Computed values

r2SCAN+rVV10 gives C14 ScMn2 a Mn spin moment of 3.31 μ_B.
optB88-vdW predicts that hexagonal Mn5Si3 has a Mn spin moment of 2.61 μ_B. As measured, it has an ordered moment of 2.3 μB (for Mn, the largest of the sites' moments).
revPBE predicts that tetragonal dimanganese boride has a Mn spin moment of 1.52 μ_B and a B spin moment of 0.00 μ_B.
SCAN predicts that AlB2-type manganese diboride (P6/mmm) has a Mn spin moment of 2.88 μ_B. Experiment gives it an ordered moment of 2.6 μB (for Mn, by neutron diffraction).